BeCd3S2Se2 in R3m, +0.5% biaxial strain in the (10-10) plane | BEEF-vdW | ΔE vs. the undeformed cell: 0.212 meV per atom | average in-plane stress (σxx + σyy)/2 (tensile > 0): 0.403 GPa
Ti2Ga intermetallic in P6_3/mmc, no. 194 | MS2 | atomic volume: 16 A^3/atom [measured: volume 16.15 Å³/atom (diffraction)]
CoPt2Ni intermetallic in P-1, no. 2 | DFT (PBEsol) | density of states N(E) averaged over approximately EF ± 0.4 eV: 1.265 states/eV per atom | degree of spin polarisation around EF: -59.26 % | maximum atom-resolved spin moment: 1.908 μB
Mg2Zn2SeTe3 in Cm, no. 8 | r²SCAN+D4 | calculated Eg^dir: 1.841 eV
KSrRhH6 (potassium strontium rhodium hydride) in F-43m, no. 216, under biaxial strain of +2% in the (110) plane | r²SCAN+D3(BJ)-ATM | ΔE vs. the undeformed cell: 2.241 meV per atom | average in-plane stress (σxx + σyy)/2 (tensile > 0): 1.391 GPa
Cu2CdSnSe2Te2 in Fmm2, no. 42 | PBEsol+D3(BJ) (remark: doubtful: it includes the strain energy of another functional's geometry) | formation energy from the elements: -0.1 eV atom⁻¹
Sn2Si3Ge3 in Cm, no. 8 | r2SCAN meta-GGA | mean separation ⟨d⟩ between silicon and its 4 closest neighbors: 2.429 Å | mean separation ⟨d⟩ between germanium and its 4 closest neighbors: 2.534 Å
ScHfTaO6 (scandium hafnium tantalum oxide) in P4_2nm, no. 102, +4.5% [100] uniaxial strain, lateral dimensions fixed | r2SCAN meta-GGA (remark: without LO-TO splitting) | highest Γ-point phonon frequency: 788 cm⁻¹
K3NaS2 (potassium sodium sulfide) in P-4m2, no. 115 | DFT (PBEsol) (remark: without LO-TO splitting) | highest Γ-point phonon frequency: 203 cm⁻¹
D022 TaNi3 in I4/mmm, -2.4% biaxial strain in the (100) plane | r2SCAN meta-GGA (remark: without LO-TO splitting) | highest Γ-point phonon frequency: 263 cm⁻¹
Rb2BaSrSb2 (rubidium barium strontium antimonide) in P-4m2, no. 115 | HSE06 hybrid DFT | calculated Eg^dir: 1.610 eV | hole effective mass mh* harmonically averaged over directions: 1.088 mₑ
Cu2MgSnSSe3 in Cm, no. 8 | MACE-MPA-0 (machine-learned potential) | lowest zone-center optical phonon frequency (negative if imaginary): 58.45 cm⁻¹
Ge2N2O in I4/mmm, no. 139 | r2SCAN meta-GGA | atomic volume: 13 A^3/atom [measured: Ge2N2O (Cmc21): volume 13.68 Å³/atom (diffraction)]
Y3O4Br in P4/mmm, no. 123 | DFT (PBEsol) (remark: doubtful: the cell is unstable against strain in DFT) | single-crystal elastic constant C11: 186.1 GPa | single-crystal elastic constant C12: 65.75 GPa | single-crystal elastic constant C13: 18.89 GPa | single-crystal elastic constant C33: 85.45 GPa | single-crystal elastic constant C44: -8.15 GPa
LiSO3F in C2/m | CHGNet 0.3.0+D3(BJ) (machine-learned potential) | lowest zone-center optical phonon frequency (negative if imaginary): 42.75 cm⁻¹
Ta5Fe in P4/mmm, -1.2% biaxial strain in the (100) plane | r²SCAN+rVV10 | magnetization M: 0.1 μB per atom
NaFeTiS4 (sodium iron titanium sulfide) in Cm, no. 8, 2.5 GPa | HSE06 hybrid DFT | magnetization M: 0.1 μB per atom
AgTlTe (silver thallium telluride) in Pnma, no. 62 | DFT (PBEsol) | lowest zone-center optical phonon frequency (negative if imaginary): 24.25 cm⁻¹
CaGeC in P4/nmm, no. 129 | DFT (PBEsol) | atomic volume: 17 A^3/atom
gold, +2% axial strain in the [110] direction | HSE06 hybrid DFT | density of states N(E) averaged over approximately EF ± 0.2 eV: 0.236 states/eV per atom | average vF: 16.27 10⁵ m/s
LuCuGa intermetallic in P6_3/mmc, no. 194 | r²SCAN+SOC | atomic volume: 18 A^3/atom
TaW5Mo2 in I4/mmm | r2SCAN meta-GGA | lattice parameter a: 6.356 Å | c-axis lattice parameter: 6.356 Å | crystallographic density Dx: 16.71 g/cm^3 | ⟨dNN⟩: 2.752 Å
TaIrPdNi intermetallic in I-4m2, no. 119 | RPA@r²SCAN | formation energy from the elements: -0.5 eV atom⁻¹
NbPt2S2Se4 in P3m1, no. 156 | HSE06+D3(BJ) | calculated energy band gap: 0.0 eV